Calculated properties

Al2 In1 O6 Sc1 in R3; DFT (PBE); me* 0.40 mₑ
CdI2 in R-3m; DFT-LDA; V/N 32 Å³ per atom; vs lab value: CdI2 (P3m1): volume 35.45 Å³/atom (diffraction)
Sc2Pb2S5, sheet; DFT (r2SCAN); average distance from each atom to its closest neighbor 2.715 angstrom; vertical height h between the lowest and highest atoms 12.99 angstrom; unit-cell edge length a 3.916 angstrom; average nearest-neighbor distance at the 6-coordinate Pb site 2.935 angstrom
Ni1 Si4 Ti2 Zr1 in Pm; DFT (PBE); unit-cell edge length a 5.131 angstrom; lattice constant b 3.707 angstrom; c lattice constant 6.338 angstrom; calculated density 4.963 g/cm^3; average distance from each atom to its closest neighbor 2.469 angstrom; β angle of the conventional unit cell 96.43 °
CuPt-ordered InP0.5As0.5 in R3m; GFN1-xTB (tight binding); V/N 27 Å³ per atom
Cs2 O12 Sr1 V4 in P4/mmm, uniaxial strain ε = +1.5% along [001]; GLLB-SC (remark: doubtful); directionally averaged hole effective mass (harmonic mean) 4.069 mₑ
Se1 Te1 W1, nanosheet, biaxial in-plane strain ε = -0.5%; DFT (PBEsol) (remark: doubtful); E_vac − E_VBM 5.3 eV
Ag1 O2 Sc1 in P63/mmc; mBJ; calculated minimum vertical band gap 3.782 eV
ordered In0.125Ga0.875Se in P3m1; PET-OMAD-S+D3(BJ) (machine-learned potential) (remark: without LO-TO splitting); highest Γ-point phonon frequency 304 cm-1
Ge1 Sn5 in P3m1; GFN1-xTB (tight binding); V/N 32 Å³ per atom
Ba2 Mn1 O6 V1 in Pmm2; DFT-LDA; density of states within about 0.2 eV of the Fermi energy 0.230 states/eV per atom; electron spin polarization in an energy window around EF -4.14 %; largest on-site spin moment 3.007 μ_B
YScAl2N4 in Cmmm; DFT (PBE); calculated bandgap 0.8 eV